Simulation summary

When Ta2CoNiIr2Zn2 (P-4m2) is calculated with r2SCAN meta-GGA, the volume is 14 Å³ per atom.
When SrNi4In2 (I4/mcm) is calculated with r2SCAN meta-GGA, the volume is 18 Å³ per atom.
When Ca2AgSi3 (Fmmm) is measured, the volume is 21.55 Å³/atom (diffraction). We ran r2SCAN meta-GGA on Ca2AgSi3 (Fddd) and found that its volume is 21 Å³ per atom.
We ran r²SCAN+rVV10 on Mg3Ga2Cl8 (C2/m) and found that its volume is 25 Å³ per atom.